Simulation summary

When trigonal Cd$_{2}$STe in P3m1 is calculated with MACE-MPA-0 (machine-learned potential), the average volume per atom is 31 Å^3/atom. We ran SevenNet-0+D3(BJ) (machine-learned potential) on rhombohedral YAlO$_{3}$ (yttrium monoaluminate) in R$\bar{3}$c (+1.5% biaxial strain in the (0001) plane) and found that its average volume per atom is 10 Å^3/atom. In the lab, unstrained YAlO3 (P63/mmc) shows a volume of 12.34 Å³/atom (diffraction). When trigonal GaInSb$_{2}$ in P3m1 is calculated with DFT-PBEsol, the average volume per atom is 32 Å^3/atom. When monoclinic Bi$_{7}$As$_{3}$ in Cm (-2% biaxial strain in the (010) plane) is calculated with DFT-PBE, the average volume per atom is 32 Å^3/atom. When orthorhombic RhMnNa$_{2}$F$_{7}$ in Imma is calculated with PBE+U, the average volume per atom is 14 Å^3/atom. When 21R-carborundum in R3m (+0.5% biaxial strain in the (11-20) plane) is calculated with EDIP (force field), the average volume per atom is 10 Å^3/atom. In the lab, unstrained SiC (P3m1) shows a volume of 10.35 Å³/atom (diffraction). We ran optB88-vdW on Rb5Cl3Br2 in Immm (-0.5% biaxial strain in the (001) plane) and found that its average volume per atom is 37 Å^3/atom. When Fe3MnY4Si4 in P-4m2 is calculated with DFT-PBE, the average volume per atom is 18 Å^3/atom. We ran PET-MAD-S 1.6+D3(BJ) (machine-learned potential) on cubic perovskite caesium lead fluoride and found that its average volume per atom is 22 Å^3/atom. In the lab, CsPbF3 (Pm-3m) shows a volume of 21.77 Å³/atom (diffraction). We ran DFT (LDA) on tetragonal Ni$_{2}$LaGe$_{2}$ in I4/mmm (-0.5% uniaxial strain along [001]) and found that its average volume per atom is 17 Å^3/atom. When zinc-blende HgSe in F-43m (+1.2% biaxial strain in the (111) plane) is calculated with Stillinger-Weber (force field), the average volume per atom is 29 Å^3/atom. Experiment gives unstrained HgSe (F-43m) a volume of 28.07 Å³/atom (diffraction). We ran DFT-r2SCAN on hexagonal Co$_{6}$HfGe$_{3}$Si$_{3}$ in P$\bar{6}$m2 (at 6 GPa) and found that its average volume per atom is 12 Å^3/atom. When trigonal Pb$_{3}$MgNb$_{2}$O$_{9}$ (lead magnoniobate) in P$\bar{3}$m1 is calculated with DFT-r2SCAN, the average volume per atom is 13 Å^3/atom. When orthorhombic Ag$_{2}$S (disilver sulfide) in Cmcm (+3% uniaxial strain along [100]) is calculated with DFT-PBEsol, the average volume per atom is 19 Å^3/atom. Experiment gives unstrained Ag2S (P21/c) a volume of 18.93 Å³/atom (diffraction). When orthorhombic MoNb$_{3}$N$_{4}$ in Pmm2 (+1.5% uniaxial strain along [010]) is calculated with DFT-r2SCAN, the average volume per atom is 11 Å^3/atom. We ran SevenNet-l3i5 (machine-learned potential) on BaCaTi2O6 in #38 and found that its average volume per atom is 13 Å^3/atom. We ran PW91 on orthorhombic Cd$_{4}$PTe$_{2}$Br in Pmm2 (+1.6% uniaxial strain along [100]) and found that its average volume per atom is 34 Å^3/atom. We ran DFT-PBEsol on PbZrO3 in Amm2 (-1.5% uniaxial strain along [010]) and found that its average volume per atom is 14 Å^3/atom. In experiments on unstrained PbZrO3 (Amm2), the volume is 14.36 Å³/atom (diffraction). We ran Stillinger-Weber (force field) on tetragonal Zn$_{2}$SSe in P$\bar{4}$m2 and found that its average volume per atom is 21 Å^3/atom. When ZnSiN2 in P-6m2 is calculated with PBE+D3(BJ), the average volume per atom is 12 Å^3/atom. We ran PBE+D4 on GaAlAsSb in R3m (+1.6% biaxial strain in the (0001) plane) and found that its average volume per atom is 27 Å^3/atom. When rhombohedral TaBiBa$_{2}$O$_{6}$ in R$\bar{3}$ (-1% biaxial strain in the (0001) plane) is calculated with revTPSS, the average volume per atom is 16 Å^3/atom. When Ca2GeO4 in P21/c is calculated with MACE-MPA-0 (machine-learned potential), the average volume per atom is 15 Å^3/atom. In the lab, Ca2GeO4 (Pnma) shows a volume of 14.46 Å³/atom (295 K, diffraction). When monoclinic PdPtF$_{8}$ in C2 is calculated with RPBE, the average volume per atom is 14 Å^3/atom.